PET-OMat-S (machine-learned potential) predicts that Ti3Hf4C3N4 (space group I4mm, no. 107) has a mean atomic volume of 11.3 Å³/atom.

Experiment gives Cs2SnI6 (Fm-3m) a volume of 43.67 Å³/atom (293 K, diffraction). PET-MAD-S 1.6 (machine-learned potential) gives vacancy-ordered double perovskite cesium tin(IV) iodide a mean atomic volume of 44.9 Å³/atom.

In the lab, HgTe (F-43m) shows a volume of 33.85 Å³/atom (diffraction). PBEsol predicts that coloradoite (mercury telluride) has a mean atomic volume of 34.5 Å³/atom.

SevenNet-l3i5 (machine-learned potential) predicts that ordered Hf0.5Ti0.5WMo (space group Imm2, no. 44) has a mean atomic volume of 17.9 Å³/atom.